Calculated properties

We ran PBEsol+DMFT at 600 K on BaV4O9 (P4/n) (double counting: following, bands: pbesol, kelvin: 600) and found that its magnetic-ion contribution to the states at the poorer edge of the DMFT gap (0 if there is no gap or a wide band sets it) is 80 %. We ran r2SCAN meta-GGA on Sr2ScF7 (P21/c) and found that its ΔHf is -4.28 eV per atom. We ran r2SCAN meta-GGA on LiNdCu2P2 (P-3m1) and found that its atomic volume is 15.7 A^3/atom. We ran HSE06 hybrid DFT on ceria (CeO2) (Fm-3m) and found that its calculated smallest direct gap is 3.78 eV and its D_calc is 7.28 g/cc. In the lab, CeO2 (Fm-3m) shows a smallest direct gap of 3.27 eV (cubic fluorite, powder, UV-vis absorption) and a density of 7.3 g/cm³ (approximate). We ran r2SCAN meta-GGA on perovskite CaTcO3 and found that its D_calc is 5.33 g/cc, its energy above the lowest-energy combination of other phases is -56 meV/atom and its cohesive energy is 5.81 eV per atom. When Li3Co3Ti6O16 (P21) is calculated with r2SCAN meta-GGA, the net magnetic moment μ is 0.00 μ_B/atom. When MgSiAsP (I212121) is calculated with DD-RSH-CAM with spin-orbit coupling, the calculated lowest direct band-to-band transition energy minus band gap in DD-RSH-CAM is 0.00 eV. We ran r2SCAN+rVV10 on Y2Ru3Ge5 (Ibam) and found that its calculated band gap is 0.00 eV. We ran r2SCAN meta-GGA on La2ZnPdO6 (P21/c) and found that its net magnetic moment μ is 0.00 μ_B/atom. We ran r2SCAN+DMFT at 600 K with a fixed double counting on TaFeGe (Pnma) and found that its magnetic-ion contribution to the states at the poorer edge of the DMFT gap (0 if there is no gap or a wide band sets it) is 0.00 %. When Ti4NbCo5 (P4/mmm) is calculated with GGA-PBEsol (remark: the magnetic order is undecided), the net magnetic moment μ is 0.00 μ_B/atom. When pyrochlore Y2Ti2O7 is calculated with derived from DFT (r2SCAN), the Eg (r2SCAN starting point of G0W0) is 3.33 eV. We ran diffusion Monte Carlo on cohesion (with LDA's fixed nodes) on SrCaF4 (I41/amd) and found that its cohesive energy E_coh from diffusion quantum Monte Carlo is 5.38 eV per atom. We ran r2SCAN meta-GGA on ZrAl4C4 (P-3m1) and found that its ratio of the DOS at EF to the average DOS on the fuller side is 0.38 and its mean DOS on the fuller side of the Fermi level is 0.36 per eV per atom. We ran the RPA on formation and cohesion (on r2SCAN's orbitals) on Zr3NbC4 (R-3m) (remark: from hcp Zr) and found that its RPA energy of formation ΔEf is -0.94 eV per atom. When LaMoO4 (C2/c) (compare: mixture) is calculated with GGA-PBEsol, the GGA-PBEsol atomic volume is 13.35 A^3/atom, the formation energy calculated with the PBEsol functional is -2.681 eV per atom and the largest atomic magnetic moment calculated with the PBEsol functional is 0.35 μB.